Calculated properties

rock-salt CsI / PBEsol (remark: without LO-TO splitting) / highest Γ-point phonon frequency 62 cm^-1; vs experiment: CsI (Pm-3m): highest zone-centre phonon = 63.71 cm⁻¹ (measured phonon dispersion)